compound	symmetry	method	remark	result	expt.
rhodium	R-3m	r²SCAN	-	cell volume per atom 13.8 Å³ per atom	Rh (Fm-3m): volume = 13.75 Å³/atom (diffraction)
Ba4MgSe5	R-3m	r²SCAN	without LO-TO splitting	highest optical phonon frequency at Γ 237 cm-1	-